First-principles data

Within BEEF-vdW, Sc3HfCo4 in Pmmm, No. 47 (-1.5% biaxial strain in the (001) plane) is found to have a density of states within about 0.2 eV of the Fermi level of 0.439 states/eV per atom, a spin polarisation near the Fermi level of 45.01 % and a largest spin moment on one atom of 0.595 μB. VCrPt14 in Imm2, No. 44 was studied in r²SCAN, where its magnetic moment equals 0.2 μB per atom. TiPt2CoGe2 in P-6m2, No. 187 was studied in BLYP, where its magnetic moment equals 0.1 μB per atom. Within r²SCAN, Zr3Hf5Si8 in Pm, No. 6 (on the lattice of Zr3Ti5Si8) is found to have a mean distance to the nearest neighbour of 2.520 Å and a mean distance from the Hf site to its 7 nearest neighbours of 2.686 Å. CaHgGe in P63mc, No. 186 was studied in PET-MAD-S 1.6 (machine-learned potential), where its formation energy equals -0.5 eV per atom. Within PBEsol, BaMoF6 in R-3, No. 148 (+1.12% shear strain between [11-20] and [0001]) is found to have a magnetic moment of 0.2 μB per atom. Within HSE06, Ba2BiBr in R-3m, No. 166 (-3% biaxial strain in the (0001) plane) is found to have a calculated band gap of 1.3 eV. Within TASK, K4Cu2PSb in Amm2, No. 38 is found to have an electron effective mass of 0.50 electron masses. BaZn2As2 in P-3m1 (-1% biaxial strain in the (0001) plane) was studied in r2SCAN-L, where its onset of strong absorption (10 per μm) equals 1.612 eV, its reflectance at 589 nm equals 40.80 %, its refractive index at 589 nm equals 3.970, its extinction coefficient at 589 nm equals 1.459, its refractive index at 193 nm equals 1.058 and its extinction coefficient at 193 nm equals 2.223. Within rev-vdW-DF2, carbon monoxide in Pnma, No. 62 (at 1 GPa) is found to have a volume of 18 Å³ per atom. Within DD-RSH-CAM, Al4P3As in R3m (on the lattice of Ga4P3As) is found to have a calculated band gap of 2.3 eV. Pt7In in Fm-3m, No. 225 (on the lattice of Hg7In) was studied in r²SCAN, where its mean distance to the nearest neighbour equals 3.353 Å and its mean distance from the Pt site to its 12 nearest neighbours equals 3.353 Å. epsilon-iron monosilicide in P213, No. 198 (at 8 GPa) was studied in r²SCAN, where its volume equals 10 Å³ per atom. Ce2Co2SnGeH2 in P4mm, No. 99 was studied in PBEsol+SOC, where its density of states within about 0.2 eV of the Fermi level equals 1.690 states/eV per atom. zinc-blende ZnS in F-43m, No. 216 was studied in TM, where its formation energy equals -0.8 eV per atom. In experiments on it, the formation enthalpy is -206 kJ/mol (zincblende, 298.15 K). Cu3AsS4 in P-43m, No. 215 (+2% uniaxial strain along [001]) was studied in r2SCAN+D4, where its calculated band gap equals 0.0 eV. In the lab, unstrained Cu3AsS4 (Pmn21) shows a band gap of 1.36 eV.